Simulation summary

hybrid DFT (HSE06) run on CaNi2Zn2 (space group I4/mmm, #139) finished: volume per atom = 17 Å3/atom
hybrid DFT (HSE06) run on ZrSiC2 (space group P3m1, #156), +2.4% biaxial strain in (0001), no Poisson relaxation finished: computed VBM–CBM gap = 1.7 eV
DFT-PBEsol run on ZrTiMoN3 (space group P312, #149) finished: C33 = 693.7 GPa, C44 = 207.1 GPa, Poisson's ratio from the Hill-averaged bulk and shear moduli = 0.240, aggregate compressional wave velocity VP = 8.623 km/s, aggregate shear-wave velocity VS = 5.045 km/s, elastic Debye temperature θD = 762.1 K
hybrid DFT (HSE06) run on Ti8Mo2NiPt (space group I4/mmm, #139) finished: volume per atom = 16 Å3/atom
optB88-vdW run on Mg2ZnO3 (space group Immm, #71), under 4 GPa finished: computed smallest valence-to-conduction band gap at the same k-point = 3.612 eV
B1WC run on AlPS4 (space group I-4), +1% biaxial strain in the (001) plane finished: computed VBM–CBM gap = 3.5 eV
AM05 run on HfNi2Si2 (space group I4/mmm, #139) finished: computed VBM–CBM gap = 0.0 eV
r²SCAN+D3(BJ)-ATM run on BiSF (space group P63mc) finished: lowest q = 0 optical phonon frequency ν_opt (minus sign if imaginary) = 29.31 cm-1, average ε∞ = 6.669, direction-averaged n(0) = 2.582, linear birefringence (e-ray index minus o-ray index) = -0.025
PET-MAD-S 1.6 (machine-learned potential) run on LaAuSi (space group Pmmm, #47) finished: lowest q = 0 optical phonon frequency ν_opt (minus sign if imaginary) = 58.43 cm-1
DFT-PBEsol run on LaY3Ag2 (space group P4/mmm, #123) finished: (ρλ)_c = 22.11 10⁻¹⁶ Ω m², Poisson's ratio from the Hill-averaged bulk and shear moduli = 0.273, aggregate compressional wave velocity VP = 3.640 km/s, aggregate shear-wave velocity VS = 2.033 km/s, elastic Debye temperature θD = 226.6 K
hybrid DFT (HSE06) run on CaAuZn2Sn (space group I4mm, #107), in the unit cell of CaAuZn2Ge finished: lowest q = 0 optical phonon frequency ν_opt (minus sign if imaginary) = 49.96 cm-1
DFT-PBEsol run on SnGeSSe (space group R3m, #160), (0001)-plane biaxial strain: +3% finished: volume per atom = 23 Å3/atom
r²SCAN+D3(BJ)-ATM run on Ti6Al2N (space group P-3m1, #164) finished: volume per atom = 15 Å3/atom
PET-OMAD-S (machine-learned potential) run on Cu2Ga3 (space group P-3m1, #164), uniaxially strained by +0.75% along [0001] (remark: without LO-TO splitting) finished: highest-frequency Γ mode without LO–TO splitting = 212 cm-1
DFT (LDA) run on BSeCl (space group Amm2, #38), uniaxially strained by +1% along [010] finished: energy difference ΔE with respect to the unstrained lattice = 0.074 meV atom⁻¹, uniaxial stress (tension positive) = 0.159 GPa
PET-OMAD-S (machine-learned potential) run on Zn4LaCd (space group P4/mmm, #123) (remark: without LO-TO splitting) finished: highest-frequency Γ mode without LO–TO splitting = 153 cm-1
DFT (LDA) run on InGaP2 (space group R3m, #160), in the unit cell of InGaAs2 finished: computed VBM–CBM gap = 0.0 eV [measured: unstrained Ga0.5In0.5P (alloy, F-43m): band gap = 1.9 eV (298 K, direct, random alloy (disordered Ga/In))]
PBEsol+D3 run on AgAuS2 (space group C2/m), +2% uniaxial strain along [100] finished: mean density of states in a window of roughly ±0.2 eV centred on EF = 0.121 states/eV per atom
BEEF-vdW run on NbSnS2Se2 (space group P-6m2) finished: mean density of states in a window of roughly ±0.2 eV centred on EF = 0.685 states/eV per atom
hybrid DFT (HSE06) run on Ca4Au2AsP (space group P2/m, #10) finished: volumetric mass density = 4.929 g/cm3, mean nearest-neighbour distance = 2.947 Å, lattice parameter a = 7.259 Å, b lattice parameter = 4.341 Å, unit-cell parameter c = 7.521 Å, lattice parameter β (conventional cell) = 110.2 °
hybrid DFT (HSE06) run on CsRbLi4BiSb (space group Pmm2), at 2 GPa finished: volume per atom = 29 Å3/atom
DFT (r2SCAN) run on In2GaPBi2 (space group P3m1) finished: volumetric mass density = 6.495 g/cm3, mean nearest-neighbour distance = 2.667 Å, lattice parameter a = 4.473 Å, unit-cell parameter c = 11.04 Å, average Bi-site bond length (4 nearest neighbors) = 2.801 Å
PBEsol+D3(BJ) run on SrB2C2 (space group I4/mcm, #140) finished: computed smallest valence-to-conduction band gap at the same k-point = 0.497 eV
PBEsol+U run on Ba2MnTeO6 (space group Fm-3m) (remark: not the ground state) finished: computed VBM–CBM gap = 0.9 eV
hybrid DFT (HSE06) run on KSrSb (space group P4/nmm) finished: computed VBM–CBM gap = 1.8 eV
PBEsol+DMFT run on Nb8Ga (space group Fmmm, #69) finished: computed VBM–CBM gap = 0.0 eV
PET-OMat-S (machine-learned potential) run on GaAl2N3 (space group P6_3mc, #186), under 8 GPa finished: lattice thermal conductivity at 300 K, averaged over x, y and z = 160.3 W/mK, phonon thermal conductivity perpendicular to the c-axis at 300 K = 187.6 W/mK, κL along the c axis at 300 K = 105.8 W/mK, average κL at 300 K (isotopically pure) = 169.7 W/mK
DFT (LDA) run on LaZrPd2 (space group P4/mmm, #123) (remark: doubtful: it includes the strain energy of another functional's geometry) finished: formation energy from the elements = -0.6 eV/atom
DFT-PBEsol run on MgGa (space group P-6m2) finished: product of resistivity and electron mean free path in the ab plane = 7.177 10⁻¹⁶ Ω m², (ρλ)_c = 8.049 10⁻¹⁶ Ω m²
HISS run on CaAg2SiSe4 (space group I222, #23) finished: computed VBM–CBM gap = 1.3 eV
vdW-DF run on Pt4Rh6LiAu (space group I4/mmm, #139) finished: mean density of states in a window of roughly ±0.4 eV centred on EF = 1.395 states/eV per atom
DFT-PBEsol run on Ru (space group R-3m, #166) finished: volume per atom = 13 Å3/atom [measured: Ru (P63/mmc): volume = 13.55 Å³/atom (diffraction)]